Cr₂NiO₄ (Fd-3m) / r2SCAN+D3 (remark: D3 may have made this false) / computed least direct gap: 1.15 eV [experiment: optical gap = 1.8 eV (spinel, ceramic, 298 K, direct-transition plot, UV-Vis absorption)]
spinel Ge₃N₄, at the r²SCAN equilibrium geometry / G0W0@r2SCAN, plus r2SCAN's shift by spin-orbit coupling / computed least direct gap: 3.64 eV
W₂BiErO₉ (Pnma) / BEEF-vdW / volume: 14.2 Å³/atom [experiment: volume = 13.79 Å³/atom (293 K, diffraction)]
PrPt2 (Fd-3m) / vdW-DF-cx / lattice constant a: 7.739 Å [experiment: a = 7.709 Å (diffraction)]
WCl₄ (C2/m) / PBE+U / magnetic moment: 0.40 μB/atom
Heusler Rh2MnSn (Fm-3m) / AM05 / formation energy: -0.41 eV/atom
chalcostibite CuSbS₂ / PET-OMAD, harmonic, on a structure that the potential relaxed and DFT didn't (remark: without LO-TO splitting) / highest zone-center phonon: 341 cm-1 [experiment: CuSbS2 (chalcostibite, Pnma): highest zone-centre phonon = 335 cm⁻¹ (film, Raman)]
C15 Al₂Ca (Fd-3m) / SCAN / bulk modulus: 60 GPa [experiment: bulk modulus = 47 GPa]
Hg₃Bi₂S₂Cl₈ (C2/m) / r2SCAN / formation energy: -0.88 eV/atom
PbFCl-type LaOCl / PBEsol / lattice constant a: 4.070 Å / lattice constant c: 6.850 Å [experiment: a = 4.119, c = 6.883 Å (298 K)]
Sn₃HgCs₂Se₈ (P2₁2₁2₁) / r2SCAN+rVV10 / computed band gap: 1.40 eV [experiment: band gap = 1.96 eV (orthorhombic)]
Ni / AM05 / isotropic shear modulus: 111 GPa / isotropic Young's modulus: 287 GPa / isotropic Poisson's ratio: 0.292 / elastic constant C11: 320 GPa / elastic constant C12: 184 GPa / elastic constant C13: 184 GPa [experiment: shear modulus = 80 GPa, Young's modulus = 207 GPa (fcc, average), Poisson's ratio = 0.31 (293 K), C11 = 261 GPa, C12 = 150 GPa (fcc, single crystal)]
AuEr (Pm-3m) / PET-OMat (a learned potential that was trained on PBE), at its own relaxed structure and not DFT's / formation energy: -0.90 eV/atom
laurite (RuS₂) / B3LYP / computed least direct gap: 2.88 eV [experiment: smallest direct gap = 1.85 eV]
C15 Zn₂Hf (Fd-3m) / vdW-DF2 / formation energy: -0.09 eV/atom
spinel CdCr2O4 (Fd-3m) / AM05 / spin moment of Cr: 2.35 μB